First-principles data

Q: What does r²SCAN give for alpha-O₇V₂Zn₂?
A: The formation energy is -2.24 eV/atom.

Q: What does HSE give for Cs2Mg3Te4 (Ibam)?
A: The calculated least direct gap is 3.40 eV.

Q: What does r2SCAN0 give for GeMoO₄ (I4₁md, no. 109)?
A: The largest atomic moment is 1.08 μB, the magnetisation is 0.38 T and the lead of parallel spins over the best other order is 3 meV per magnetic atom.

In the lab, CdSe0.8Te0.2 (alloy, P63mc) shows a band gap of 1.56 eV (film, optical absorption).
Q: What does G0W0 with spin-orbit coupling give for Cd₅Se₄Te (I4̄, no. 82)?
A: The calculated band gap is 1.50 eV.